Crystal & Symmetry & Case & Method & Remark & Volume [Å³ per atom] & measured \\
\hline
RuIr & P-3m1 & (0001) in-plane biaxial strain of -1% & MACE-MPA-0 (machine-learned potential) & - & 14.0 & - \\
VPtGa & P63/mmc & - & PET-OMat-S (machine-learned potential) & not the ground state & 14.8 & - \\
NbMoSe4 & P-3m1 & +0.75% uniaxial strain along [11-20] & rev-vdW-DF2 & - & 21.3 & - \\
Ir2CoAl4 & P4/mmm & - & MS1 & - & 14.4 & - \\
LaMnRuP2 & I-4m2 & - & DFT-PBEsol & - & 16.2 & - \\
Ge & - & - & GFN1-xTB (tight binding) & - & 24.4 & volume 22.63 Å³/atom (298 K, diffraction) \\
In$_{3}$B$_{2}$NAs$_{4}$ & Imm2 & - & DFT-PBEsol & - & 19.2 & - \\
Ca3Al2In4 & C2/m & - & HSEsol & doubtful: this method may have relaxed the cell to another structure than the given one & 25.2 & - \\
Be2Si2P3As & C2 & - & DFT-PBEsol & - & 17.1 & - \\
Cr$_{2}$NiSn$_{3}$ & Cmmm & - & hybrid DFT (HSE06) & doubtful & 20.3 & - \\
SrAu2GeTe4 & I222 & - & DFT (r2SCAN) & doubtful: it relaxed to a cell whose proportions differ from the given one's by over 8% & 32.8 & - \\
M'-LuTaO$_{4}$ & P2/c & - & GAM & doubtful: it relaxed to a cell whose proportions differ from the given one's by over 8% & 12.9 & volume 11.92 Å³/atom (diffraction) \\
ordered Ta$_{1.75}$Nb$_{0.25}$C & Pm & - & PET-MAD-S 1.6 (machine-learned potential) & - & 13.8 & - \\
Na3AlF6 & I4/mmm & - & MACE-MPA-0 (machine-learned potential) & - & 14.9 & Na3AlF6 (P21/c): volume 11.72 Å³/atom (diffraction) \\
PtRu & R-3m & - & DFT-PBEsol & - & 14.2 & - \\
infinite-layer LaNiO$_{2}$ & - & uniaxially strained by +2.4% along [001] & DFT-PBEsol & doubtful & 12.8 & - \\